Compound & Space group & System & Method & Remark & Result & measured \\
\hline
orthorhombic HgMn$_{3}$STe$_{3}$ & Amm2 & - & PBEsol+SOC & not the ground state & largest on-site spin moment 4.276 μB; highest atom-resolved orbital moment m$_{L}$ in absolute value 0.027 μB & - \\
orthorhombic NiAgC$_{4}$N$_{4}$ & Cmcm & - & BEEF-vdW & doubtful: it relaxed to a cell whose proportions differ from the given one's by over 8% & largest on-site spin moment 0.475 μB & - \\
Ba2OsBiO6 & R-3 & +1.5% uniaxial strain along [1-100] & r2SCAN+D3(BJ) & not the ground state & largest on-site spin moment 1.623 μB; E(ε) − E(0) 0.923 meV/atom; tension-positive uniaxial stress 1.714 GPa & - \\
Rb2VBr4I2 & C2/m & - & DFT (r2SCAN) & - & largest on-site spin moment 1.118 μB & - \\
monoclinic K$_{3}$MgCuBiO$_{6}$ & C2 & - & hybrid DFT (HSE06) & - & largest on-site spin moment 0.760 μB & - \\
NaNiO2 & P21/c & +3% shear strain between [100] and [010] & hybrid DFT (HSE06) & - & largest on-site spin moment 0.894 μB; E(ε) − E(0) 1.701 meV/atom; shearing stress 1.880 GPa & unstrained NaNiO2 (monoclinic Jahn-Teller distorted layered structure, C2/m): ordered moment = 1 μB (powder, for Ni, neutron diffraction) \\
Ni2As2O7 & C2/m & at 15 GPa & hybrid DFT (HSE06) & - & largest on-site spin moment 1.755 μB & - \\
CuGeF6 & P-1 & -1.5% biaxial strain in the (001) plane & hybrid DFT (HSE06) & - & largest on-site spin moment 0.869 μB & - \\
tetragonal Zn$_{3}$CoN & P4/mmm & - & HSE12s & - & largest on-site spin moment 2.228 μB & - \\
NiFBr & P21/m & - & BEEF-vdW & - & largest on-site spin moment 1.527 μB & - \\
orthorhombic copper germanate & Pmma & - & MS0 & not the ground state & largest on-site spin moment 0.728 μB & - \\
manganese tungstate & P$\bar{1}$, triclinic & - & hybrid DFT (HSE06) & not the ground state & largest on-site spin moment 4.395 μB & MnWO4 (P2/c): ordered moment = 4.42 μB (for Mn) \\
trigonal cobalt metaphosphate (CoP$_{2}$O$_{6}$) & P$\bar{3}$1m & on the lattice of CoAs2O6 & DFT (LDA) & - & largest on-site spin moment 2.556 μB & - \\
cubic BaFeO3 & Pm-3m & - & sX-LDA & - & largest on-site spin moment 4.443 μB & - \\
trigonal NaMgCuF$_{6}$ & P312 & - & HISS & - & largest on-site spin moment 1.358 μB & - \\
monoclinic AuMnO$_{2}$ & C2/m & - & SCAN & not the ground state & largest on-site spin moment 3.735 μB & - \\
orthorhombic PtPO$_{2}$F$_{6}$ & Cmmm & - & HSE06+D3(BJ) & - & largest on-site spin moment 0.455 μB & - \\
monoclinic Ba$_{2}$CuNiO$_{4}$ & C2/m & - & DFT (PBEsol) & - & largest on-site spin moment 0.481 μB & - \\
M'-type gadolinium tantalate & - & -2% biaxial strain in the (001) plane & TASK & - & largest on-site spin moment 6.745 μB & - \\
cubic Sr$_{2}$RuAlO$_{6}$ & Fm$\bar{3}$m & +0.5% biaxial strain in the (001) plane & hybrid DFT (HSE06) & not the ground state & largest on-site spin moment 1.781 μB; E(ε) − E(0) 0.596 meV/atom; average in-plane normal stress (+ tensile, − compressive) 1.668 GPa & - \\
TbSBr & Pmmn & - & r2SCAN+D3(BJ) & not the ground state & largest on-site spin moment 5.806 μB & - \\
cubic Ca$_{2}$ZrMnO$_{6}$ & Fm$\bar{3}$m & on the lattice of Sr2ZrMnO6 & hybrid DFT (HSE06) & - & largest on-site spin moment 2.715 μB & - \\
triclinic MoN$_{2}$F$_{4}$ & P$\bar{1}$ & +0.8% uniaxial strain along [100] & rVV10 & - & largest on-site spin moment 1.197 μB; E(ε) − E(0) 0.397 meV/atom; tension-positive uniaxial stress 0.999 GPa & - \\
Fr2MoAgCl6 & Fm-3m & - & PBEsol+SOC & - & largest on-site spin moment 2.495 μB; highest atom-resolved orbital moment m$_{L}$ in absolute value 0.079 μB & - \\
tetragonal CaMo$_{2}$O$_{4}$ & I4$_{1}$/amd & - & PBEsol+SOC & - & largest on-site spin moment 1.636 μB; highest atom-resolved orbital moment m$_{L}$ in absolute value 0.051 μB & - \\
γ-nickel orthosilicate & - & +0.8% biaxial strain in the (110) plane & TASK & - & largest on-site spin moment 1.685 μB & unstrained Ni2SiO4 (Pnma): ordered moment = 2.08 μB (for Ni, 2 K, neutron powder diffraction) \\
CuPtF6 & R-3 & +1% uniaxial strain along [0001] & hybrid DFT (HSE06) & - & largest on-site spin moment 0.873 μB & - \\
CoSnCl5F & P1 & - & HISS & - & largest on-site spin moment 2.716 μB & - \\
ilmenite NiTiO3 & R-3 & +3% uniaxial strain along [1-100] & DFT (LDA) & not the ground state & largest on-site spin moment 1.497 μB & unstrained NiTiO3 (R-3): ordered moment = 2.25 μB (powder, for Ni, neutron diffraction) \\
PtFe2Pd & P4/mmm & - & hybrid DFT (HSE06) & - & largest on-site spin moment 3.489 μB & - \\
rhombohedral FrCoF$_{6}$ & R$\bar{3}$ & on the lattice of FrRhF6 & r2SCAN+rVV10 & - & largest on-site spin moment 1.466 μB & - \\
rhombohedral FePbF$_{6}$ & R$\bar{3}$ & on the lattice of FeSnF6 & hybrid DFT (HSE06) & - & largest on-site spin moment 4.291 μB & - \\